{"compound": "TaNb3W5", "space_group": "Imm2, orthorhombic", "method": "r²SCAN+D3(BJ)-ATM", "volume [Å³ per atom]": 17}
{"compound": "ramsdellite-type titanium(IV) oxide", "method": "vdW-DF-cx", "volume [Å³ per atom]": 11, "experimental value": "volume = 11.43 Å³/atom (diffraction)"}
{"compound": "O3-cobalt(IV) oxide", "method": "rVV10", "volume [Å³ per atom]": 10, "experimental value": "CoO2 (Cm): volume = 10.12 Å³/atom (diffraction)"}
{"compound": "Nb3WPt2Al6", "space_group": "R3m, rhombohedral", "method": "MACE-MPA-0 (machine-learned potential)", "volume [Å³ per atom]": 15}
{"compound": "Hf5ZrC3O2", "space_group": "P1", "method": "DFT-HSE06", "volume [Å³ per atom]": 13}
{"compound": "Ti2Ag", "space_group": "I4/mmm, tetragonal", "method": "r²SCAN+D3(BJ)", "volume [Å³ per atom]": 17}
{"compound": "rubidium hexafluorohafnate(IV)", "space_group": "P-3m1, trigonal", "method": "PET-MAD-S 1.6 (machine-learned potential)", "volume [Å³ per atom]": 17, "experimental value": "volume = 17.43 Å³/atom (diffraction)"}
{"compound": "AgBS2", "space_group": "I-42d", "method": "MACE-MPA-0 (machine-learned potential)", "volume [Å³ per atom]": 16}
{"compound": "Sc5SiTe4", "space_group": "I4/m", "method": "DFT-r2SCAN", "volume [Å³ per atom]": 25}
{"compound": "Ca2CdI6", "space_group": "P-31m, trigonal", "method": "rVV10", "volume [Å³ per atom]": 39}
{"compound": "Sr4RuO6", "space_group": "R-3c, rhombohedral", "method": "SevenNet-l3i5 (machine-learned potential)", "volume [Å³ per atom]": 15}
{"compound": "Ce2O2S", "space_group": "P-3m1, trigonal", "method": "PET-OMat-S (machine-learned potential)", "volume [Å³ per atom]": 18}
{"compound": "CdZn2Se2Te", "space_group": "P3m1, trigonal", "method": "DFT-HSE06", "volume [Å³ per atom]": 27}
{"compound": "rutile-type palladium difluoride", "space_group": "P4_2/mnm, tetragonal", "method": "SevenNet-l3i5 (machine-learned potential)", "remark": "doubtful: it relaxed to a cell whose proportions differ from the given one's by over 8%", "volume [Å³ per atom]": 14, "experimental value": "volume = 13.87 Å³/atom (diffraction)"}
{"compound": "Hf7ZrV6Fe6W4", "space_group": "R3m, rhombohedral", "method": "MACE-MPA-0 (machine-learned potential)", "volume [Å³ per atom]": 16}
{"compound": "Fe2Co5NiPd4", "space_group": "Cm, monoclinic", "method": "EAM (force field)", "volume [Å³ per atom]": 13}
{"compound": "NiPt", "space_group": "I4_1/amd, tetragonal", "method": "DFT (LDA)", "volume [Å³ per atom]": 13}
{"compound": "ScMn4P2", "space_group": "P4_2/mnm, tetragonal", "method": "SevenNet-l3i5 (machine-learned potential)", "volume [Å³ per atom]": 12}
{"compound": "SnTiS2Te2", "space_group": "Imm2, orthorhombic", "method": "DFT-PBEsol", "volume [Å³ per atom]": 27}
{"compound": "Cu4CdSn3Bi4", "space_group": "P-43m", "method": "DFT-PBEsol", "volume [Å³ per atom]": 23}
{"compound": "Rb3K2LiBi2", "space_group": "R-3m, rhombohedral", "method": "TPSS", "volume [Å³ per atom]": 43}
{"compound": "Y3AgZn2", "space_group": "P4/mmm, tetragonal", "method": "DFT-PBEsol", "volume [Å³ per atom]": 22}
{"compound": "MnAlSi", "space_group": "I4mm", "method": "optPBE-vdW", "volume [Å³ per atom]": 12}
{"compound": "Zr4Ta2SiC4", "space_group": "C2/m, monoclinic", "method": "MACE-MPA-0 (machine-learned potential)", "volume [Å³ per atom]": 14}